Calculated properties

HSE06 gives chalcopyrite lithium aluminum ditelluride a calculated smallest direct gap of 3.08 eV. r2SCAN+U+rVV10 predicts that triclinic Cu₂VO₃(AsO₄) in P1̄ has a calculated smallest direct gap of 2.18 eV. HSE06 predicts that monoclinic HgZr(AsO₄)₂ in C2/m has a calculated smallest direct gap of 4.99 eV. HSE06 predicts that SrZnF4 in I41/a has a calculated smallest direct gap of 7.50 eV, a calculated SOC-corrected band gap of 7.50 eV, a density ρ of 4.31 g/cm³ and an energy relative to competing phases of 4 meV per atom. HSE06 predicts that RbAlTi3O8 in Cm has a calculated smallest direct gap of 4.29 eV and a calculated SOC-corrected band gap of 4.25 eV. HSE06 gives MgCd3Te4 in P-43m a calculated smallest direct gap of 1.99 eV and a calculated SOC-corrected band gap of 1.69 eV. r2SCAN gives orthorhombic Ti₃SnO₈ in Cmmm a calculated smallest direct gap of 2.18 eV. HSE06 gives tetragonal CdIn₂GeAs₄ in I4̄2m a calculated smallest direct gap of 0.47 eV. HSE06 predicts that orthorhombic CaAl₂Se₄ in Fddd has a calculated smallest direct gap of 3.91 eV, a calculated SOC-corrected band gap of 3.78 eV, a density ρ of 3.84 g/cm³ and an energy relative to competing phases of -20 meV per atom. HSE06 predicts that monoclinic SbSe₂ in C2/m has a calculated smallest direct gap of 1.13 eV. HSE06 gives BiInTeO6 in P-31c a calculated smallest direct gap of 3.68 eV. HSE06 gives tetragonal Sc₂WO₆ in P4₂/mnm a calculated smallest direct gap of 3.95 eV and a calculated SOC-corrected band gap of 3.86 eV. HSE06 predicts that LaBiOTe2 in P4/nmm has a calculated smallest direct gap of 0.96 eV and a calculated SOC-corrected band gap of 0.37 eV. r2SCAN gives rock-salt yttrium(III) nitride in Fm3̄m a calculated smallest direct gap of 1.00 eV. Measurements on it find a smallest direct gap of 1.45 eV (powder, optical absorption edge). HSE06 gives orthorhombic ordered TlSe₀.₅S₀.₅ in Fmmm a calculated smallest direct gap of 1.27 eV and a calculated SOC-corrected band gap of 0.66 eV. HSE06 predicts that tetragonal Sr₃Ga₂O₆ in I4/mmm has a calculated smallest direct gap of 3.57 eV. HSE06 gives triclinic Cs₂GeO₂Se in P1̄ a calculated smallest direct gap of 3.83 eV and a calculated SOC-corrected band gap of 3.77 eV. HSE06 predicts that Li4TiS4 in I-42m has a calculated smallest direct gap of 3.90 eV. r2SCANh predicts that Cs2K2TeO5 in P42/mnm has a calculated smallest direct gap of 3.83 eV, a density ρ of 4.55 g/cm³ and an energy relative to competing phases of -41 meV per atom. HSE06 gives Na3AgO2 in Ibam a calculated smallest direct gap of 2.48 eV. HSE06 predicts that MgCd2Te3 in Cc has a calculated smallest direct gap of 2.13 eV and a calculated SOC-corrected band gap of 1.84 eV. r2SCAN predicts that rhombohedral K₄Ge₂Si₃O₁₂ in R3̄c has a calculated smallest direct gap of 3.59 eV. HSE06 predicts that monoclinic HoMoO₄Br in C2/m (remark: 4f levels left out) has a calculated smallest direct gap of 2.91 eV and a calculated SOC-corrected band gap of 2.50 eV. HSEsol gives CrVO4-type indium orthophosphate in Cmcm a calculated smallest direct gap of 4.89 eV, a calculated SOC-corrected band gap of 4.58 eV, a density ρ of 4.87 g/cm³ and an energy relative to competing phases of -55 meV per atom. When InPO4 (Cmcm) is measured, the band gap is 4.5 eV (orthorhombic) and the density is 4.828 g/cm³ (orthorhombic).